Simulation summary

- Ta2MoCo9 [R3m, #160]: PBE (remark: doubtful: it includes the strain energy of another functional's geometry) enthalpy of formation -0.14 eV atom⁻¹
- ordered Mg0.5Zn0.5O [C2/m, #12], (010) slab, 6.0 Å slab: PBEsol CBM depth below vacuum 3.94 eV
- rock-salt LiCl [Fm-3m, #225]: PBEsol atomic volume 16.2 Å3/atom; vs experiment: volume 17.00 Å³/atom (diffraction)
- c-BP, (110) slab, 16.0 Å slab: PBE (remark: doubtful: it includes the strain energy of another functional's geometry) surface energy per unit area 1.98 J/m2
- C [R-3m, #166], 2D sheet, 5-layer slab: r2SCAN workfunction 4.35 eV; vs experiment: C (monolayer graphene, P63/mmc): work function 4.62 eV (monolayer, photoemission low kinetic energy cutoff)
- ordered In0.2Al0.8Sb [R3m, #160]: PET-OMat-S (machine-learned potential) polycrystalline shear modulus in the Voigt-Reuss-Hill approximation 24.95 GPa, isotropic Young's modulus in the Voigt–Reuss–Hill (VRH) scheme 63.20 GPa, isotropic Poisson ratio (VRH) 0.266, theoretical Vickers hardness (Hv, empirical model) 3.768 GPa, polycrystalline P-wave velocity 4.221 km s⁻¹, aggregate shear-wave velocity VS 2.382 km s⁻¹
- Sc3AlN4 [Pmmm]: MACE-MPA-0 (machine-learned potential) bulk modulus B 214 GPa
- Mg3Sn, slab model of the (0001) surface, about 10 Å thick, with cadmium in place of the outermost magnesium: PBE (remark: doubtful) density of states within about 0.2 eV of the Fermi energy 0.344 states/eV per atom
- Hg2ZnTe2S [Cm, #8]: PBE mass density 6.792 g/cc, average nearest-neighbor distance ⟨dNN⟩ 2.554 Å, lattice parameter a 14.61 Å, b-axis length 4.443 Å, unit-cell edge length c 6.258 Å, lattice angle β of the conventional cell 114.9 degrees
- TaN [P63/mmc], (10-10) surface, 10.2 Å film: r2SCAN+SOC density of states within about 0.2 eV of the Fermi energy 0.363 states/eV per atom
- YSc2In2N5 [R-3m, #166], neutral point defect Cu_i, cell size N_atoms = 30: LDA calculated widest band gap in the vicinity of the Fermi level 1.298 eV, calculated E_LUMO − E_HOMO 0.000 eV
- HfGeO4 [Cmmm, #65]: HSE06 calculated VBM–CBM gap 3.38 eV
- GaB3P4 [P-43m]: PBEsol atomic volume 13.5 Å3/atom
- NaLiTaNbO6 [R3, #146], point defect Ni_Li, 1 out of 4: r2SCAN (remark: doubtful) substitution energy E_sub 3.91 eV
- Zr2CN [Pmmm, #47], point defect B_N, biaxially strained by +3% in the (100) plane ({110} in cubic notation), substituted fraction 1/8: PBEsol substitution energy E_sub 2.64 eV
- LiMnAsO4 [I-4, #82], (100) slab, 5.0 Å slab: PBE average nearest-neighbor distance ⟨dNN⟩ 1.779 Å, extent of the slab's atomic coordinates along the surface normal 4.122 Å, shortest interatomic distance d_min 1.701 Å